Computed values

Task: estimate the r²SCAN+rVV10 shifted to the HSE06 gap result for cubic RhTlCs2Br6 (Fm-3m, no. 225).
Answer: refractive index at long wavelengths 2.39, electronic permittivity 5.69, refractive index at 589 nm 3.51, onset of direct absorption at 1 per μm 2.08 eV, theoretical onset above band gap 0.01 eV and onset of direct absorption at 10 per μm 2.14 eV

Task: estimate the r²SCAN+U shifted to the HSE06 gap result for tetragonal HfGeVO6 (P42nm, no. 102).
Answer: refractive index at long wavelengths 2.19, electronic permittivity 4.78, refractive index at 589 nm 2.26, birefringence at long wavelengths 0.069, birefringence at 589 nm 0.066 and Abbe number 21

Q: What does r²SCAN shifted to the HSE06 gap give for monoclinic PuCe2Na3S6 (C2/m, no. 12)?
A: The refractive index at long wavelengths is 2.08, the electronic permittivity is 4.34, the refractive index at 589 nm is 2.15, the birefringence at long wavelengths is 0.155, the birefringence at 589 nm is 0.192 and the Abbe number is 17.

Q: What does r²SCAN+rVV10 shifted to the HSE06 gap give for NaTlTcBr6 (P-31c)?
A: The refractive index at long wavelengths is 2.18, the electronic permittivity is 4.76, the refractive index at 589 nm is 2.54, the birefringence at long wavelengths is 0.029, the birefringence at 589 nm is 0.076 and the onset of direct absorption at 1 per μm is 2.21 eV.

Task: estimate the r²SCAN+U shifted to the HSE06 gap result for BiGa2CrO6 (C2/c).
Answer: refractive index at long wavelengths 2.08, electronic permittivity 4.35, refractive index at 589 nm 2.15, birefringence at long wavelengths 0.111, birefringence at 589 nm 0.117 and Abbe number 23

Task: estimate the r²SCAN shifted to the HSE06 gap result for orthorhombic PuZnRbF6 (Imma, no. 74).
Answer: refractive index at long wavelengths 1.50, electronic permittivity 2.24, refractive index at 589 nm 1.51, birefringence at long wavelengths 0.021, birefringence at 589 nm 0.025 and Abbe number 71

Task: estimate the r²SCAN+rVV10 shifted to the HSE06 gap result for C18H34N4O10U (P-1).
Answer: refractive index at long wavelengths 1.63, electronic permittivity 2.66, refractive index at 589 nm 1.66, birefringence at long wavelengths 0.089, birefringence at 589 nm 0.113 and Abbe number 32

Task: estimate the r²SCAN+rVV10 shifted to the HSE06 gap result for tetragonal Mg2NaCs2H7 (I4/mmm, no. 139).
Answer: refractive index at long wavelengths 1.85, electronic permittivity 3.41, refractive index at 589 nm 1.90, birefringence at long wavelengths 0.022, birefringence at 589 nm 0.024 and Abbe number 22

Q: What does r²SCAN+rVV10 shifted to the HSE06 gap give for CsLuMgSe3 (Cmcm)?
A: The refractive index at long wavelengths is 2.20, the electronic permittivity is 4.85, the refractive index at 589 nm is 2.31, the birefringence at long wavelengths is 0.085, the birefringence at 589 nm is 0.115 and the Abbe number is 15.

Task: estimate the r²SCAN shifted to the HSE06 gap result for rhombohedral Mg3K2CsH9 (R-3m, no. 166).
Answer: refractive index at long wavelengths 1.75, electronic permittivity 3.07, refractive index at 589 nm 1.80, birefringence at long wavelengths 0.002, birefringence at 589 nm 0.004 and Abbe number 24

Q: What does r²SCAN+rVV10 shifted to the HSE06 gap give for tetragonal TbPrO2Br2 (P4mm, no. 99)?
A: The refractive index at long wavelengths is 2.04, the electronic permittivity is 4.16, the refractive index at 589 nm is 2.08, the birefringence at long wavelengths is 0.072, the birefringence at 589 nm is 0.075 and the Abbe number is 35.

Task: estimate the r²SCAN+rVV10 shifted to the HSE06 gap result for monoclinic Ac2PrNa3Te6 (C2/m, no. 12).
Answer: refractive index at long wavelengths 2.53, electronic permittivity 6.41, refractive index at 589 nm 2.83, birefringence at long wavelengths 0.116, birefringence at 589 nm 0.182 and onset of direct absorption at 1 per μm 2.74 eV

Q: What does r²SCAN shifted to the HSE06 gap give for monoclinic SnP2O7 (P21/c, no. 14)?
A: The refractive index at long wavelengths is 1.59, the electronic permittivity is 2.51, the refractive index at 589 nm is 1.60, the birefringence at long wavelengths is 0.011, the birefringence at 589 nm is 0.011 and the Abbe number is 71.

Task: estimate the r²SCAN shifted to the HSE06 gap result for trigonal CdHg2Cs3F9 (P-3m1, no. 164).
Answer: refractive index at long wavelengths 1.64, electronic permittivity 2.68, refractive index at 589 nm 1.66, birefringence at long wavelengths 0.001, birefringence at 589 nm 0.001 and Abbe number 40

Q: What does r²SCAN+rVV10 shifted to the HSE06 gap give for orthorhombic AuYSrTe3 (Cmcm, no. 63)?
A: The refractive index at long wavelengths is 3.00, the electronic permittivity is 9.03, the refractive index at 589 nm is 3.50, the birefringence at long wavelengths is 0.041, the birefringence at 589 nm is 0.099 and the onset of direct absorption at 1 per μm is 1.76 eV.

Q: What does r²SCAN shifted to the HSE06 gap give for orthorhombic Al2BaO4 (Pnma, no. 62)?
A: The refractive index at long wavelengths is 1.85, the electronic permittivity is 3.44, the refractive index at 589 nm is 1.88, the birefringence at long wavelengths is 0.004, the birefringence at 589 nm is 0.009 and the Abbe number is 49.
In the lab, Al2BaO4 (P63) shows a refractive index of 1.683 (at 589 nm).

Task: estimate the r²SCAN shifted to the HSE06 gap result for trigonal SrGeSeO6 (P312, no. 149).
Answer: refractive index at long wavelengths 1.80, electronic permittivity 3.25, refractive index at 589 nm 1.83, birefringence at long wavelengths 0.040, birefringence at 589 nm 0.044 and Abbe number 49

Task: estimate the r²SCAN+rVV10 shifted to the HSE06 gap result for monoclinic ZnBiO2I (P21/m, no. 11).
Answer: refractive index at long wavelengths 2.25, electronic permittivity 5.06, refractive index at 589 nm 2.35, birefringence at long wavelengths 0.138, birefringence at 589 nm 0.161 and Abbe number 17

Task: estimate the r²SCAN+rVV10 shifted to the HSE06 gap result for CsErS2 (P63/mmc).
Answer: refractive index at long wavelengths 2.18, electronic permittivity 4.74, refractive index at 589 nm 2.27, birefringence at long wavelengths 0.044, birefringence at 589 nm 0.055 and Abbe number 17

Task: estimate the r²SCAN+rVV10 shifted to the HSE06 gap result for trigonal Cs3HI2 (P-3m1, no. 164).
Answer: refractive index at long wavelengths 1.71, electronic permittivity 2.91, refractive index at 589 nm 1.75, birefringence at long wavelengths 0.018, birefringence at 589 nm 0.021 and Abbe number 24

Task: estimate the r²SCAN shifted to the HSE06 gap result for cubic CuBa2LiH6 (Fm-3m, no. 225).
Answer: refractive index at long wavelengths 2.41, electronic permittivity 5.79, refractive index at 589 nm 2.76, onset of direct absorption at 1 per μm 2.00 eV, theoretical onset above band gap 0.03 eV and onset of direct absorption at 10 per μm 2.79 eV

Task: estimate the r²SCAN+rVV10 shifted to the HSE06 gap result for tetragonal CdAs2 (P41212, no. 92).
Answer: refractive index at long wavelengths 3.20, electronic permittivity 10.2, refractive index at 589 nm 4.14, birefringence at long wavelengths 0.066, birefringence at 589 nm 0.235 and onset of direct absorption at 1 per μm 1.67 eV
In experiments on CdAs2 (I4122), the electronic permittivity is 10 (high-frequency reflectivity) and the size of the birefringence is 0.3 (at 10000 nm, optically positive, infrared dispersion of the refractive indices).

Task: estimate the r²SCAN shifted to the HSE06 gap result for monoclinic La5O10Te2Br3 (C2/m, no. 12).
Answer: refractive index at long wavelengths 2.00, electronic permittivity 4.01, refractive index at 589 nm 2.05, birefringence at long wavelengths 0.081, birefringence at 589 nm 0.090 and Abbe number 28

Q: What does r²SCAN+rVV10 shifted to the HSE06 gap give for MgNpBr6 (C2/m)?
A: The refractive index at long wavelengths is 1.95, the electronic permittivity is 3.79, the refractive index at 589 nm is 2.02, the birefringence at long wavelengths is 0.074, the birefringence at 589 nm is 0.097 and the Abbe number is 16.